Simulation summary

α-KHF2; GGA-PBEsol (remark: doubtful; without LO-TO splitting); highest Γ-point phonon frequency: 1641 cm⁻¹; vs lab value: highest zone-centre phonon 1450 cm⁻¹ (infrared absorption between 90 and 293 K)
Re2S3Se in P3m1; vdW-DF-C09; DOS within ~0.2 eV of E_F: 0.783 states/eV per atom
Cs2RbAsBr6 in Fm-3m, under biaxial strain of +1.5% in the (001) plane, other dimensions fixed; GGA-PBEsol; hole effective mass (harmonic mean over directions): 1.082 mₑ; energy relative to the unstrained structure: 1.936 meV per atom; avg. in-plane stress (+ = tension): 0.553 GPa
rock-salt ScAs; GGA-PBEsol; average volume per atom: 19.8 A^3/atom; vs lab value: volume 20.39 Å³/atom (diffraction)
ZrGeO4 in Cmmm; PET-OMat-S (machine-learned potential); average volume per atom: 11.5 A^3/atom; vs lab value: ZrGeO4 (I41/a): volume 10.41 Å³/atom (diffraction)
InGaAlN3 in P3m1, under biaxial strain of -2.25% in the (0001) plane, other dimensions fixed; LDA (remark: doubtful); hole effective mass (harmonic mean over directions): 0.423 mₑ
Hf3Mo2CrN6 in P3m1, uniaxially strained by +2% along [11-20], zero transverse strain; GGA-PBEsol (remark: not the ground state); mean nearest-neighbour (NN) spacing: 2.188 Å; shortest center-to-vertex distance in the Hf coordination polyhedron: 2.213 Å; largest Hf–ligand distance in the first coordination shell: 2.284 Å
ScGaN2 in R-3m, ε_[11-20] = -1.5%, uniaxial; SevenNet-l3i5 (machine-learned potential); energy relative to the unstrained structure: 1.550 meV per atom; uniaxial stress (+ tensile, − compressive): -3.262 GPa
Fe2Co3Ni3 in P4mm, +4.5% biaxial strain in the (110) plane, other dimensions held; GGA-PBEsol; DOS within ~0.2 eV of E_F: 0.902 states/eV per atom; spin polarization P close to the Fermi level: -64.00 %; maximum spin magnetic moment on a single atom: 2.792 μB; energy relative to the unstrained structure: 60.70 meV per atom; avg. in-plane stress (+ = tension): 18.70 GPa
HfNbTi2O8 in Cmm2, sheared by +4.5% between the [100] and [001] axes; GGA-PBEsol; mean nearest-neighbour (NN) spacing: 1.973 Å; shortest center-to-vertex distance in the Hf coordination polyhedron: 2.042 Å; largest Hf–ligand distance in the first coordination shell: 2.092 Å
Hf3SiO8 in Immm, +1.6% uniaxial strain along [010], other dimensions held; GGA-PBEsol; mean nearest-neighbour (NN) spacing: 1.914 Å; shortest center-to-vertex distance in the Si coordination polyhedron: 1.821 Å; largest Si–ligand distance in the first coordination shell: 1.911 Å
Y2Cl3 in C2/m, under biaxial strain of +3.6% in the (001) plane, other dimensions fixed; AM05; calculated E_g^dir: 0.847 eV; vs lab value: Y2Cl3 (C2/m): optical gap 1.14 eV (at room temperature, from optical reflectance, on a pressed powder)
MgCd3O4 in P3m1; r2SCANh; calculated E_g: 1.26 eV
Rh3Co3Al2 in P-6m2; revPBE; calculated E_g: 0.00 eV
La2MnCoSi2 in P-4m2, +1.2% uniaxial strain along [110]; GGA-PBEsol (remark: doubtful); uniaxial stress (+ tensile, − compressive): 2.148 GPa
Nb2ZrTi2N5 in Cm; rev-vdW-DF2 (remark: doubtful: it includes the strain energy of another functional's geometry); enthalpy of formation: -1.63 eV atom⁻¹
PtMoTe4 in P-6m2, +1% biaxial strain in the (0001) plane; rev-vdW-DF2; strain perpendicular to the (0001) plane: -1.105 %
HfCoIrSi2 in Cmme; PET-OMat-S (machine-learned potential); wavenumber of the lowest-lying optical phonon at the Brillouin zone centre (negative if imaginary): 62.50 cm⁻¹
HfZrSi2O8 in I-4m2, -4.5% biaxial strain in the (110) plane; PET-OMat-S (machine-learned potential); energy relative to the unstrained structure: 47.77 meV per atom; avg. in-plane stress (+ = tension): -15.73 GPa
Rb2Mg8YLuSb8 in C2/m, under biaxial strain of +2% in the (001) plane, other dimensions fixed; revPBE; m_e*: 0.28 mₑ
PbGa in I-4m2; WC; DOS within ~0.2 eV of E_F: 0.594 states/eV per atom; Fermi velocity averaged over the Fermi surface: 10.20 10⁵ m/s
TiO2 in Pa-3, on the lattice of SnO2; GW (G₀W₀@PBE); calculated E_g^dir: 2.275 eV; vs lab value: unstrained TiO2 (anatase, I41/amd): smallest direct gap 3.98 eV (experiment quoted from earlier work)
Cu3TeS3Cl in R3m, biaxially strained by +3% in the (0001) plane; B3PW91; calculated E_g: 1.38 eV
GaAlN2 in R3m; PET-OMAD-S (machine-learned potential); enthalpy of formation: -0.31 eV atom⁻¹
Li4Cl3Br in R-3m, at 2 GPa; GGA-PBE; average volume per atom: 17.1 A^3/atom
Na2Hf3Cl8 in R3m, biaxially strained by +1.5% in the (11-20) plane; MACE-MPA-0 (machine-learned potential); average volume per atom: 24.3 A^3/atom
Li2BiNbO6 in Amm2, ε_[010] = +1.5%, uniaxial; GGA-PBE; largest Nb–ligand distance in the first coordination shell: 2.004 Å; mean transverse normal strain: -0.411 %
Ge2Bi2SeTe4 in Cm; r²SCAN; ρ: 6.501 g/cm³; mean nearest-neighbour (NN) spacing: 2.800 Å; lattice parameter a: 13.72 Å; unit-cell parameter b: 6.053 Å; lattice constant c: 9.684 Å; angle between the a and c axes of the conventional cell: 133.0 degrees
In6AlGaS8 in Amm2; HSE06@PBE; calculated E_g^dir: 1.445 eV
NaSr2MnAs3 in Cm; GGA-PBE; magnetization M: 0.08 Bohr magnetons per atom
Cs3Bi in Fm-3m; GGA-PBEsol; average volume per atom: 48.5 A^3/atom
SrCaZrMnO6 in Pmmm; SCAN; magnetization M: 0.30 Bohr magnetons per atom